Simulation summary

| Crystal | Symmetry | Method | Mean atomic volume [Å³/atom] | measured |
|---|---|---|---|---|
| MgFe2O4 | Cmcm | DFT-HSE06 | 9.7 | MgFe2O4 (P4122): volume 9.98 Å³/atom (diffraction) |
| NbNi3Zn2As3 | Imm2 | DFT-r2SCAN | 15.1 | - |
| TaBO4 | P4/nbm | DFT-r2SCAN | 8.0 | TaBO4 (I41/amd): volume 8.82 Å³/atom (diffraction) |
| W2Te3Se | Pmn21 | r²SCAN+rVV10 | 25.1 | - |
| La2PtSi2 | Cm | DFT-r2SCAN | 23.8 | - |
| Fe3CoP2 | Pmc2_1 | DFT-r2SCAN | 10.9 | - |
| CsLiWO4 | F-43m | DFT-PBE | 22.4 | - |
| Cs2CuBr4 | Pnma | r²SCAN+rVV10 | 36.2 | volume 37.52 Å³/atom (diffraction) |
| Er3Au | P4_2/n | DFT-r2SCAN | 26.8 | - |
| ZnBeS2 | F-43m | DFT-r2SCAN | 17.0 | - |
| In2ZrF6 | Pnnm | DFT-PBE | 27.3 | - |
| ScNiRhGe3 | I4/mmm | DFT-r2SCAN | 16.2 | - |